Computed values

beta-cristobalite SiO2 [I-42d] was studied in rev-vdW-DF2, where its calculated lowest direct band-gap energy E_dir equals 5.753 eV. Experiment gives SiO2 (P42/mnm) an optical gap of 8.75 eV (single crystal, 290 K, optical absorption threshold). BCl5GeH3PSn [P2_1/m] (at 1 GPa) was studied in DD-RSH-CAM, where its calculated lowest direct band-gap energy E_dir equals 4.615 eV.